[r2SCAN] TaCo3, (0001) thin film, about 10 Å thick, with Ag for the outermost Co: magnetic moment = 0.16 μB/atom
[PBEsol] MgCuZnO3 (P3m1), (11-20) surface, 8.0 Å film: magnetic moment = 0.16 μB/atom
[PBE] CoFe (100) (C2/m), 16.9 Å film: magnetic moment = 2.24 μB/atom
[PBE] Mn3Sn (0001) (P63/mmc), 8.6 Å film: magnetic moment = 1.76 μB/atom
[r2SCAN] L10 NiPd (110), 3.8 Å film: magnetic moment = 0.63 μB/atom
[PBE] Rh2Cu (101) (I4/mcm), 7.3 Å film: magnetic moment = 0.00 μB/atom
[r2SCAN] Co4Pt3Cu5 (Pmm2): magnetic moment = 0.71 μB/atom
[PBE] YTiSi (100) (P4/nmm), 10.1 Å film (remark: doubtful): magnetic moment = 0.15 μB/atom
[PBEsol] MoFe2B4 (Immm): magnetic moment = 0.19 μB/atom
[PBEsol] MnZn (110) (Pm-3m), 10.4 Å film: magnetic moment = 1.57 μB/atom
[LDA] chromium monosilicide (CrSi) (P63/mmc): magnetic moment = 0.83 μB/atom
[PBEsol] fcc cobalt: magnetic moment = 1.65 μB/atom; vs lab value: saturation moment per atom 1.74 μB (fcc, saturation magnetization)
[PBEsol] bcc iron (111), 8.2 Å film: magnetic moment = 2.52 μB/atom
[PBEsol] AgCrTe2 (11-20) (P-3m1), 8.3 Å film: magnetic moment = 0.75 μB/atom
[PBE] VSnS4, 2D sheet: magnetic moment = 0.13 μB/atom
[PBE] YFe3 (R-3m): magnetic moment = 1.38 μB/atom; vs lab value: saturation moment per atom 1.33 μB (2 K, SQUID magnetometry)
[r2SCAN] VSn4S10 (C2/m): magnetic moment = 0.07 μB/atom
[LDA] VNbS4 (Pm), 2D sheet, 2 layers: magnetic moment = 0.12 μB/atom
[WC] MnNiCo2Pd12 (I4/mmm): magnetic moment = 0.75 μB/atom
[HSE06] CuCrS2 (R3m), (11-20) surface, 3.5 Å film: magnetic moment = 0.75 μB/atom
[PBE] Hf3VN4 (Cmmm): magnetic moment = 0.15 μB/atom
[PBE] Mn2AlSb, (100) film, about 10 Å thick (on the ordered crystal's own axes), with Pb for the outermost Sb: magnetic moment = 1.40 μB/atom
[r2SCAN] SnPbFeTaO6 (F-43m) (remark: not the ground state): magnetic moment = 0.50 μB/atom
[PBE] nickel (Ni), (001) thin film, about 9 Å thick: magnetic moment = 0.69 μB/atom